Computed values

Formula & Symmetry & Theory & Remark & V/N [Å^3/atom] & measured \\
\hline
AuAgAl & R3m & MACE-MPA-0 (machine-learned potential) & - & 17.4 & - \\
ordered Mg2.5Zn2.5Au & Pm, monoclinic & GGA-PBEsol & - & 17.8 & - \\
K3AgCrSeO8 & P3m1, trigonal & PET-OMat-S (machine-learned potential) & - & 17.0 & - \\
Cd3Ag3In2 & Fmmm, orthorhombic & GGA-PBE & - & 21.0 & - \\
Cd2Sn3O8 & C2/m, monoclinic & GGA-PBE & - & 14.3 & - \\
HfZrTi2O8 & P2, monoclinic & vdW-DF-cx & - & 11.2 & - \\
AlHfZrNbO8 & I-4, tetragonal & SevenNet-l3i5 (machine-learned potential) & - & 10.9 & - \\
hafnium monocarbide (HfC) & I4/mmm, tetragonal & SevenNet-0 (machine-learned potential) & - & 12.6 & - \\
cuprite dicopper oxide & - & rigid-ion Morse (force field) & - & 13.0 & volume 12.96 Å³/atom (diffraction) \\
TeSe2 & C2 & PBE+D3(BJ) & doubtful: it relaxed to a cell whose proportions differ from the given one's by over 8% & 26.4 & - \\
CsCl-type cesium bromide & Pm-3m, cubic & PET-OMat-S (machine-learned potential) & - & 42.4 & - \\
ZrWC2 & P-6m2, hexagonal & GGA-PBEsol & - & 11.5 & - \\
Ca2Bi & I4/mmm, tetragonal & GGA-PBE & - & 33.5 & volume 30.71 Å³/atom (diffraction) \\
Ti2AgCu & P4mm, tetragonal & EAM (force field) & doubtful: it relaxed to a cell whose proportions differ from the given one's by over 8% & 16.4 & - \\
tetragonal SiS2 & I-42d & GGA-PBE & - & 23.1 & volume 21.34 Å³/atom (diffraction) \\
CdCl2 & P-4m2 & r²SCAN+D3(BJ) & - & 28.0 & CdCl2 (R-3m): volume 24.94 Å³/atom (diffraction) \\
ZnSiS3 & R3m & optB88-vdW & - & 19.2 & - \\
WC-type tantalum mononitride & - & GGA-PBEsol & - & 10.6 & volume 10.78 Å³/atom (diffraction) \\
RuPt2NiAl4 & Pmmm, orthorhombic & GGA-PBE & - & 13.7 & - \\
Al6Co2Ni & P-31m, trigonal & PET-OMat-S (machine-learned potential) & - & 13.7 & - \\
Zr4C3N & Pm-3m & r²SCAN & - & 12.8 & - \\
rutile VO2 & P42/mnm & MACE-MPA-0 (machine-learned potential) & - & 10.3 & volume 9.77 Å³/atom (diffraction) \\
TiMoCN & P3m1, trigonal & MACE-MPA-0 (machine-learned potential) & - & 10.2 & - \\
double perovskite LiSr2ReO6 & I4/m, tetragonal & GGA-PBEsol & - & 12.1 & - \\